First-principles data

## AgSe (No. 12)
r2SCAN+D4 results
volume: 23.6 Å³/atom

## K2Si4O9 (No. 147)
r²SCAN results
volume: 16.1 Å³/atom
observed: K2Si4O9 (P63/m): volume 12.00 Å³/atom (diffraction)

## TaOF3 (No. 63)
r2SCAN+rVV10 results
volume: 12.8 Å³/atom

## Heusler YPd2Pb (Fm-3m)
r2SCAN+rVV10 results
volume: 19.7 Å³/atom
observed: volume 19.46 Å³/atom (diffraction)

## CsTh2Pa2As5 (No. 166)
GGA-PBE results
volume: 29.2 Å³/atom

## Hf2N2ICl (No. 11)
r2SCAN+D4 results
volume: 22.5 Å³/atom

## B2 OsSi
r²SCAN results
volume: 12.7 Å³/atom
observed: OsSi (P213): volume 13.22 Å³/atom (diffraction)

## YRh2Si2 (I4/mmm)
r²SCAN results
volume: 16.2 Å³/atom